Simulation summary

PBEsol run on MnP-type IrSi (Pnma, No. 62), (010) surface plane, film 4.9 angstroms in thickness finished: work function = 5.09 eV; vs experiment: IrSi (Pnma): work function 5.08 eV (photoemission in UHV)
SCAN run on CaMgP2Te6 (R3, No. 146) finished: theoretical band gap = 1.64 eV